[r²SCANh] NaZn5S5I (space group Pca21): calculated minimum vertical gap between the valence and conduction bands = 3.54 eV, mass density = 3.98 g/cm³, decomposition energy ΔE_d (compound minus competing phases) = 35 meV/atom
[r2SCAN meta-GGA] rhombohedral Ba4Be4Ge19 (space group R3c, no. 161): mass density = 5.54 g/cm³, atomisation energy per atom = 3.86 eV/atom
[r2SCAN meta-GGA] monoclinic Hf7TeO16 (space group Pc, no. 7): compression modulus = 188 GPa
[r²SCAN+U] orthorhombic Ho2Mn2O7 (space group Imm2, no. 44) (remark: 4f moments left out; the magnetic order is undecided): magnetization M = 0.5 μ_B/atom; vs experiment: Ho2Mn2O7 (Fd-3m): saturation moment per atom = 1.127 μB (powder, SQUID saturation magnetisation at 5 K)
[r2SCAN meta-GGA] rhombohedral CsSc2Hf5N8 (space group R-3m, no. 166): ΔE_f = -1.8 eV/atom
[r2SCAN meta-GGA] monoclinic Cu2HgSnSe2S2 (space group C2, no. 5), (110) surface plane: surface energy = 0.4 J m⁻²
[r²SCAN+rVV10] monoclinic AgCd30CmTe24S8 (space group Cm, no. 8): calculated band gap E_g = 0.9 eV
[r²SCAN+rVV10] monoclinic AcNbO4 (space group P2/c, no. 13), (010) surface plane: IP = 6.7 eV
[r²SCAN+rVV10] rhombohedral RbHf4N5 (space group R-3m, no. 166): ΔE_f = -1.8 eV/atom
[BEEF-vdW, on RPBE's structures] Sc2GeS (space group R-3m), (10-14) surface: BEEF-vdW oxygen adsorption energy E_ads = -1.01 eV
[r2SCAN meta-GGA] trigonal NiRu2Os7Cu6Zn2H2 (space group P3m1, no. 156): ΔE_f = 0.0 eV/atom
[HSE06 hybrid DFT] tetragonal Zn2PI (space group I-42d, no. 122): mean atomic volume = 26 A^3/atom
[r2SCAN meta-GGA] hexagonal LiBa2BiSe (space group P6_3/mmc, no. 194): mass density = 5.44 g/cm³, decomposition energy ΔE_d (compound minus competing phases) = 13 meV/atom, atomisation energy per atom = 3.66 eV/atom
[r2SCAN meta-GGA] C15 ZrMo2 (space group Fd-3m, no. 227): compression modulus = 196 GPa; vs experiment: bulk modulus = 200.4 GPa (C15, sample with 5% Mo second phase, 0.7% porosity, ultrasonic velocities)
[r²SCAN+rVV10] tetragonal SiTe2 (space group I-42d, no. 122), (101) surface plane: surface energy = 0.5 J m⁻²
[HSE06 hybrid DFT] rhombohedral RaCN2 (space group R-3m, no. 166): calculated band gap E_g = 3.6 eV
[HSE06 hybrid DFT] hexagonal ScNbN2 (space group P6_3/mmc, no. 194): calculated band gap E_g = 0.4 eV
[r²SCAN+rVV10] triclinic MgMo3S4 (space group P-1, no. 2): ΔE_f = -1.0 eV/atom
[HSE06 hybrid DFT] rhombohedral Ba3UO6 (space group R-3, no. 148): calculated band gap E_g = 4.2 eV
[r²SCAN+rVV10] tetragonal HgOS (space group I-4, no. 82): ΔE_f = -0.6 eV/atom
[HSE06 hybrid DFT] orthorhombic IrOsSbTeS2 (space group Pca2_1, no. 29): calculated minimum vertical gap between the valence and conduction bands = 1.21 eV, calculated SOC-corrected band gap = 0.99 eV
[r2SCAN meta-GGA] monoclinic PmSmMgSiO6 (space group P2_1, no. 4): ΔE_f = -3.4 eV/atom
[DD-r²SCANH with spin-orbit coupling] rhombohedral Ga5Al3SiO14 (space group R3, no. 146): calculated band gap E_g = 7.1 eV
[r2SCAN meta-GGA] cubic Ti2GeN4 (space group Fd-3m, no. 227): mass density = 5.08 g/cm³, decomposition energy ΔE_d (compound minus competing phases) = 75 meV/atom, atomisation energy per atom = 5.75 eV/atom, total density of states (TDOS) at E_F = 0.06 per eV per atom
[r²SCAN+D4] GaSbTe (space group Pbam): compression modulus = 19 GPa
[r2SCAN meta-GGA] MnGa3Nb11WO36 (space group P1), (110) surface: surface energy = 0.9 J m⁻²
[HSE06 with spin-orbit coupling] tetragonal ZnBe4Te5 (space group I-4, no. 82): calculated band gap E_g = 2.4 eV
[DFT (PBEsol)] orthorhombic Pd3As2Se4 (space group Pbca, no. 61): ΔE_f = -0.3 eV/atom
[r2SCAN meta-GGA] rhombohedral Rh6Pt3Sn (space group R-3m, no. 166), (0001) surface plane: WF = 5.0 eV
[r2SCAN meta-GGA] tetragonal YPd5As (space group P4/mmm, no. 123): modulus of rigidity (G) = 49 GPa, elastic modulus = 132 GPa
[HSE06 hybrid DFT] CuInI4 (space group I-4): mean atomic volume = 43 A^3/atom
[r²SCAN+rVV10] monoclinic Rh3GaAs2 (space group P2_1/m, no. 11): modulus of rigidity (G) = 68 GPa, elastic modulus = 180 GPa